Q: What does PET-OMAD-S (machine-learned potential) give for tetragonal Zn$_2$CdSSe$_2$ [I-4m2]?
A: The atomic volume is 23.0 Å³ per atom.

Q: What does HSE12s give for rhombohedral ZnCd$_5$SSe$_5$ [R3] ((0001) in-plane biaxial strain of -1%)?
A: The atomic volume is 27.0 Å³ per atom.

Q: What does HSE06 give for monoclinic MoTiGe$_2$Si$_2$ [C2]?
A: The atomic volume is 14.5 Å³ per atom.

Task: estimate the r2SCAN result for trigonal NbTi$_5$N$_6$ [P-3m1].
Answer: atomic volume 9.7 Å³ per atom

Task: estimate the PBEsol result for hexagonal Ti$_3$C$_2$Ta [P6$_3$/mmc].
Answer: atomic volume 12.6 Å³ per atom

Q: What does PBEsol give for alpha-zirconium monosilicide [Pnma]?
A: The atomic volume is 17.3 Å³ per atom.
As measured, it has a volume of 17.41 Å³/atom (diffraction).

Q: What does PBEsol give for MoMn2O6 [P-31m] (remark: doubtful)?
A: The atomic volume is 9.4 Å³ per atom.

Task: estimate the PBEsol result for Pb2C [I-4m2].
Answer: atomic volume 24.4 Å³ per atom

Q: What does PBEsol give for trigonal silver thioaluminate (AgAlS$_2$) [P3m1]?
A: The atomic volume is 17.9 Å³ per atom.
In experiments on AgAlS2 (P3m1), the volume is 18.14 Å³/atom (diffraction).

Task: estimate the PET-OMat-S (machine-learned potential) result for monoclinic ordered Si$_{0.5}$Ge$_{0.5}$O$_2$ [Cc].
Answer: atomic volume 16.2 Å³ per atom

Q: What does r²SCAN+SOC give for Ca3Zn2Ga [P4/mmm]?
A: The atomic volume is 24.3 Å³ per atom.

Task: estimate the PET-OMAD-S (machine-learned potential) result for Ba6NaCd2In3 [Immm].
Answer: atomic volume 37.5 Å³ per atom